Computed values

HSE06 gives Cu_Se (site 1 of 2) in ε-InSe (1/16 substitution) (remark: doubtful) a calculated max. energy gap near EF of 0.680 eV, a net spin magnetisation per cell of 0.500 μB and a maximum atom-resolved spin moment of 0.039 μB. As measured, undoped InSe (P-6m2) has a band gap of 1.31 eV (4 K, near-band-edge photoluminescence peak).

HSE06 predicts that Ge_O (site 1 of 3) in Ta2O5 (Pmmn, no. 59) (with 10% germanium) (remark: doubtful: a hybrid seldom loses a moment, so this one has probably kept a false state from its start) has a calculated max. energy gap near EF of 0.640 eV, a calculated energy of the lowest unoccupied state relative to the highest occupied state of 0.000 eV, a net spin magnetisation per cell of 0.125 μB and a maximum atom-resolved spin moment of 0.040 μB. Measurements on Ta2O5 (phase not stated) find a band gap of 4.0 eV (n-type).

LDA predicts that CdPb6Te7 (I4/mmm, no. 139) has a calculated max. energy gap near EF of 0.353 eV and a calculated energy of the lowest unoccupied state relative to the highest occupied state of 0.353 eV.

HSE06+D3(BJ) gives Sb substituting for Se (site 2 of 4) in SiSe2 (P21/c) (1 in 16) (remark: doubtful) a calculated max. energy gap near EF of 1.102 eV. In experiments on undoped SiSe2 (phase not stated), the band gap is 2.4 eV.